Within r2SCAN+rVV10, tin(II) oxide (#36) is found to have a calculated bandgap energy of 1.6 eV. In experiments on SnO (P4/nmm), the band gap is 0.7 eV (indirect, approximate).
Within DFT-r2SCAN, zinc metavanadate (#5) ((001) plane strained biaxially by +2.4%, remaining dimensions unchanged) (remark: doubtful: this method may have relaxed the cell to another structure than the given one) is found to have a hole eff. mass (directional harmonic avg.) of 2.296 m0.
the sodium platinum hydride Na<sub>2</sub>PtH<sub>4</sub> (#139) was studied in DFT-PBEsol, where its calculated smallest valence-to-conduction band gap at the same k-point equals 2.075 eV.
Ti<sub>2</sub>NbCN<sub>2</sub> (#71) was studied in WC (remark: doubtful: it includes the strain energy of another functional's geometry), where its ΔE<sub>f</sub> equals -1.6 eV atom⁻¹.
In3Ga5TeSe7 (Cm) was studied in MACE-MPA-0+D3(BJ) (machine-learned potential) (remark: without LO-TO splitting), where its highest optical phonon frequency at Γ equals 283 cm-1.
Within DFT-PBE, Ru2GeSi (P21) is found to have a smallest first-neighbour distance of ruthenium of 2.409 Å and a maximum distance from Ru to its first-shell neighbors of 2.985 Å.
Within DFT (LDA), Re<sub>2</sub>Se<sub>3</sub>Te (#156) (constrained to the W<sub>2</sub>Se<sub>3</sub>Te lattice) is found to have a magnetization M of 0.0 μB per atom.
In<sub>2</sub>AsP (#115) (uniaxially strained by +2% along [001]) was studied in GFN1-xTB (tight binding), where its atomic volume equals 27 Å³ per atom.
In<sub>2</sub>Ga<sub>4</sub>As<sub>5</sub>Sb (#156) was studied in PET-OMat-S (machine-learned potential), where its ΔE<sub>f</sub> equals -0.2 eV atom⁻¹.
Si<sub>5</sub>C<sub>4</sub>Ge (#44) was studied in DFT (LDA), where its N(E) within ~0.2 eV of E<sub>F</sub> equals 0.078 states/eV per atom.
YCo2Ge2 (I4/mmm) was studied in RPBE, where its N(E) within ~0.2 eV of E<sub>F</sub> equals 0.633 states/eV per atom.
Pd2CuSn (P3m1) was studied in PET-OMat-S (machine-learned potential), where its polycrystalline shear modulus in the Voigt-Reuss-Hill approximation equals 19.92 GPa, its E<sub>VRH</sub> equals 56.18 GPa, its elastic stiffness constant C<sub>11</sub> equals 107.5 GPa, its elastic stiffness constant C<sub>12</sub> equals 89.41 GPa, its elastic stiffness constant C<sub>13</sub> equals 102.8 GPa and its elastic stiffness constant C<sub>33</sub> equals 183.5 GPa.
Within EAM (force field), hcp elemental ruthenium (at 4 gigapascals) is found to have a bulk modulus B of 798 GPa. In the lab, Ru (hcp, P63/mmc) at ambient pressure shows a bulk modulus of 348 GPa (powder, 300 K, diamond-anvil cell x-ray diffraction).
the indium aluminum phosphide In<sub>3</sub>AlP<sub>4</sub> (#215) (-1.2% (001) biaxial strain) was studied in DFT-r2SCAN, where its hole eff. mass (directional harmonic avg.) equals 0.265 m0, its strain-induced change in total energy equals 2.313 meV atom⁻¹ and its average in-plane stress (tensile positive) equals -1.284 GPa.
iron monosilicide (#216) was studied in DFT-PBE, where its N(E) within ~0.2 eV of E<sub>F</sub> equals 1.511 states/eV per atom, its ⟨v<sub>F</sub>⟩ equals 2.020 10⁵ m/s, its degree of spin polarisation around E<sub>F</sub> equals -70.39 % and its maximum site-projected spin moment equals 1.115 μB.
Within vdW-DF2, cubic aluminum monophosphide (+3% (111) biaxial strain) is found to have an atomic volume of 23 Å³ per atom.
8H-carborundum (#186) (uniaxially strained by -1.5% along [0001]) was studied in DFT-PBEsol, where its atomic volume equals 10 Å³ per atom. Experimentally, unstrained SiC (8-layer polytype, P63mc) has a volume of 10.34 Å³/atom (diffraction).
Within WC, calcium titanium trioxide (#160) is found to have a hole eff. mass (directional harmonic avg.) of 1.277 m0.
TaNbAsP (#44) (-2.4% (010) biaxial strain) was studied in DFT-r2SCAN, where its atomic volume equals 16 Å³ per atom.
Hg<sub>2</sub>SeTe (#115) was studied in DFT-PBEsol, where its atomic volume equals 32 Å³ per atom.
Within DFT-PBEsol, Ag<sub>3</sub>AsO<sub>3</sub> (#161) ((0001) plane strained biaxially by +2%, remaining dimensions unchanged) is found to have a mean nearest-neighbour (NN) spacing of 1.980 Å, a smallest first-neighbour distance of silver of 2.240 Å and a maximum distance from Ag to its first-shell neighbors of 2.609 Å.
SiGe<sub>3</sub>S<sub>8</sub> (#5) was studied in HSE06@PBE, where its calculated bandgap energy equals 2.6 eV.
stannite-type copper cadmium tin selenide (uniaxially strained by +2% along [110]) was studied in DFT-r2SCAN, where its lattice constant a equals 5.916 Å, its lattice parameter c equals 11.31 Å, its D<sub>calc</sub> equals 5.655 g/cc, its mean nearest-neighbour (NN) spacing equals 2.477 Å, its smallest first-neighbour distance of tin equals 2.583 Å and its maximum distance from Sn to its first-shell neighbors equals 2.591 Å. In experiments on unstrained Cu2CdSnSe4 (I-42m), a = 5.81 Å. In experiments on unstrained Cu2CdSnSe4 (tetragonal, I-42m), the density is 5.77 g/cm³ (calculated from lattice parameters, X-ray).
Au2In (Amm2) (+3% biaxial strain in the (001) plane) was studied in DFT-PBE, where its lattice constant a equals 4.528 Å, its unit-cell parameter b equals 3.447 Å, its lattice parameter c equals 15.49 Å, its D<sub>calc</sub> equals 13.97 g/cc, its mean nearest-neighbour (NN) spacing equals 2.899 Å and its smallest first-neighbour distance of gold equals 2.853 Å.